DFT results

| crystal | symmetry | system | theory | volume [Å³ per atom] | observed |
|---|---|---|---|---|---|
| 3R-TaS2 | R3m | - | PBE+D3(BJ) | 19 | TaS2 (Fmm2): volume 35.06 Å³/atom (diffraction) |
| CuI4In | P-3m1, no. 164 | (0001) in-plane biaxial strain of -2.4% | PBE+D3(BJ) | 31 | - |